| Compound | Symmetry | Functional | Shear elastic modulus [GPa] | Young's modulus of elasticity [GPa] | Poisson's coefficient ν | Calculated density [g cm⁻³] | Bulk modulus of elasticity [GPa] | Ranganathan–Ostoja-Starzewski anisotropy index | lab value |
|---|---|---|---|---|---|---|---|---|---|
| ordered Ba0.5Ca0.5MgIn | P-3m1 | r2SCAN | 23.7 | 57.1 | 0.20 | 4.03 | 31.3 | 0.50 | - |
| In1 Ni2 Zr2 | P4/mbm | r2SCAN | 63.9 | 166 | 0.30 | 8.04 | 139 | 0.07 | - |
| Co16 Ni13 | I-43m | r2SCAN | 62.5 | 171 | 0.36 | 9.02 | 210 | 0.65 | - |
| Co1 Ga1 Ru1 Ta1 | F-43m | r2SCAN | 89.9 | 239 | 0.33 | 12.3 | 230 | 0.80 | - |
| Ba1 F1 Sb1 Se2 | P-1 | r2SCAN+rVV10 | 14.8 | 37.5 | 0.27 | 5.35 | 25.6 | 1.0 | - |
| Li6 O7 Zr2 | C2/c | r2SCAN | 71.2 | 178 | 0.25 | 3.57 | 117 | 0.08 | - |
| Ir1 Sc1 Ti1 Zn1 | F-43m | r2SCAN | 47.7 | 129 | 0.35 | 9.00 | 148 | 0.11 | - |
| CaLa8Rh4 | C2/m | r2SCAN | 12.5 | 33.1 | 0.33 | 5.82 | 31.0 | 0.61 | - |
| ordered ScGa0.2Al0.8 | P4/mmm | r2SCAN | 44.1 | 112 | 0.27 | 3.51 | 81.5 | 6.6 | - |
| Ba2 Rh2 Sb1 | C2/c | r2SCAN+rVV10 | 23.1 | 61.8 | 0.34 | 7.71 | 63.6 | 0.21 | - |
| Fe2CoAl8 | C2/m | r2SCAN | 68.7 | 170 | 0.24 | 4.08 | 109 | 0.44 | - |
| Cu3 Ga4 Se8 | P-4 | r2SCAN | 25.2 | 65.6 | 0.30 | 5.39 | 55.5 | 0.85 | - |
| Al5 Ba3 | P6_3/mmc | r2SCAN | 21.0 | 52.8 | 0.26 | 3.87 | 36.0 | 0.72 | - |
| Ni2 Sc2 Zr3 | C2/m | r2SCAN | 34.5 | 92.2 | 0.34 | 5.77 | 93.4 | 0.29 | - |
| Al1 Mo1 Nb1 Ti1 | P4mm | r2SCAN | 76.9 | 199 | 0.29 | 6.67 | 161 | 0.07 | Al1 Mo1 Nb1 Ti1 (bcc, Im-3m): density 6.5 g/cm³ |
| Fe1 Ir3 Zn2 | Cmmm | r2SCAN | 105 | 275 | 0.31 | 15.7 | 240 | 0.68 | - |
| N4 P2 Zn1 | R-3 | r2SCAN | 108 | 280 | 0.29 | 4.12 | 226 | 0.35 | - |
| CaC6 | R-3m | r2SCAN | 112 | 276 | 0.23 | 2.57 | 121 | 14 | bulk modulus 119 GPa (rhombohedral, 300 K, synchrotron x-ray diffraction in diamond-anvil cell) |
| La2CoGa4Sn2 | I4/mmm | r2SCAN | 36.1 | 92.4 | 0.28 | 7.31 | 70.0 | 0.12 | - |
| Br3 Y1 | R-3 | r2SCAN+rVV10 | 6.7 | 17.1 | 0.27 | 3.99 | 12.1 | 0.71 | density 3.95 g/cm³ (FeCl3 type) |
| La4 N2 Se2 Te1 | C2/m | r2SCAN+rVV10 | 25.1 | 63.1 | 0.26 | 5.66 | 37.9 | 1.3 | - |
| ScAsTe | P4/nmm | r2SCAN | 37.9 | 96.4 | 0.27 | 6.12 | 65.5 | 0.78 | - |
| Ga2 Y3 | I4/mcm | r2SCAN | 43.6 | 107 | 0.22 | 5.35 | 64.2 | 0.06 | - |
| Cr1 O7 Sb1 Y2 | Imma | r2SCAN+U | 112 | 281 | 0.26 | 5.82 | 193 | 0.00 | - |
| Er3CoSi3 | C2/m | r2SCAN | 72.8 | 177 | 0.22 | 8.07 | 104 | 0.09 | - |
| LaMnRhSi2 | I-4m2 | r2SCAN | 75.2 | 186 | 0.24 | 6.59 | 118 | 0.20 | - |
| Ba2 Ca1 F12 Mg3 | R-3m | r2SCAN | 26.6 | 70.7 | 0.33 | 4.11 | 69.3 | 0.10 | - |
| Sr3Al2Sb4 | C2/c | r2SCAN+rVV10 | 22.9 | 57.7 | 0.26 | 4.58 | 39.2 | 0.44 | - |
| Pd1 Sn6 Sr1 | Amm2 | r2SCAN | 16.3 | 43.6 | 0.34 | 7.00 | 44.0 | 1.1 | - |
| Y4AgSeS2 | P2/m | r2SCAN | 36.2 | 94.7 | 0.31 | 5.47 | 81.7 | 2.1 | - |
| C4H10I3NZr | P-1 | r2SCAN+rVV10 | 5.7 | 14.0 | 0.23 | 3.26 | 7.8 | 1.0 | - |
| C1 Hf1 Sn1 Zr1 | P6_3mc | r2SCAN | 89.8 | 222 | 0.24 | 9.39 | 142 | 0.07 | - |